{"compound": "lanthanum indium oxide La3InO", "space_group": "P4/mmm", "method": "HSE06", "incompressibility [GPa]": 51}
{"compound": "wurtzite BP", "space_group": "P63mc", "method": "LDA", "V/N [Å^3/atom]": 11, "expt.": "BP (F-43m): volume 11.68 Å³/atom (diffraction)"}